Calculated properties

When YPt$_2$Li (I4/mmm) is calculated with PET-OMAD-S (machine-learned potential), the lowest zone-center optical phonon frequency (negative if imaginary) is 109.9 1/cm.

We ran CAM-B3LYP on In2Al3Sb5 (I-4m2) (at 1 GPa) and found that its lowest zone-center optical phonon frequency (negative if imaginary) is 45.60 1/cm.

When ordered Mg$_{0.75}$Zn$_{0.25}$Te (R$\bar{3}$m) is calculated with WC, the electronic density of states near the Fermi level (within about 0.2 eV) is 0.221 states/eV per atom.

When In$_4$GaP$_4$Sb (Imm2) (at 1.5 GPa) is calculated with GW (G0W0@r2SCAN), the calculated energy band gap is 0.94 eV.

We ran PBEsol+D3(BJ) on LiInP (P-3m1) and found that its enthalpy of formation is -0.42 eV/atom.

We ran PBEsol on MgCdHg$_4$Te$_6$ (P3m1) (biaxial ε$_∥$ = +1.5%, (0001) plane) and found that its lowest zone-center optical phonon frequency (negative if imaginary) is 14.92 1/cm.

When Ti2HfZn (I4/mmm) is calculated with vdW-DF2, the electronic density of states near the Fermi level (within about 0.2 eV) is 1.057 states/eV per atom and the mean Fermi speed is 2.061 10⁵ m/s.

When Rb3Ag3Sb2 (R-3m) is calculated with PBEsol, the elastic tensor component C$_{33}$ is 37.02 GPa, the elastic tensor component C$_{44}$ is 10.42 GPa, the largest normal-mode wavenumber at the simulation cell's Brillouin-zone center is 202.6 1/cm, the Poisson's ratio from the Hill-averaged bulk and shear moduli is 0.303, the longitudinal sound speed in the polycrystalline material is 2.465 km s⁻¹ and the transverse wave speed c$_T$ in a polycrystalline solid is 1.309 km s⁻¹.

We ran LDA on Zn$_2$SiO$_4$ (zinc orthosilicate) (I$\bar{4}$2m) and found that its V/N is 11.8 Å3/atom. When Zn2SiO4 (R-3) is measured, the volume is 12.42 Å³/atom (diffraction).

When MgSc$_2$HfO$_6$ (R3) is calculated with r2SCAN+D3(BJ)-ATM (remark: doubtful), the hole effective mass m$_h$* harmonically averaged over directions is 5.682 m_0.

When IrPtNi2Ge2 (P4mm) is calculated with HSE06 (remark: doubtful: it includes the strain energy of another functional's geometry), the enthalpy of formation is -0.38 eV/atom.

When Ga$_3$AlSb$_2$As$_2$ (Pmm2) is calculated with PET-MAD-S 1.6 (machine-learned potential), the enthalpy of formation is -0.33 eV/atom.

When ZrAl$_2$Si$_2$ (P$\bar{3}$m1) is calculated with vdW-DF-cx (remark: doubtful: it includes the strain energy of another functional's geometry), the enthalpy of formation is -0.25 eV/atom.

We ran r²SCAN on K2BaMo2O8 (R-3m) (+2% uniaxial strain along [1-100]) and found that its calculated energy band gap is 4.89 eV.

We ran HSEsol on CdPbSeTe (P3m1) (at 1.5 GPa) (remark: doubtful: the gap is so narrow that the bands may be crossed or inverted) and found that its calculated energy band gap is 0.14 eV.

When HfZrPtS$_6$ (P3m1) is calculated with LDA (remark: doubtful: it includes the strain energy of another functional's geometry), the enthalpy of formation is -1.27 eV/atom.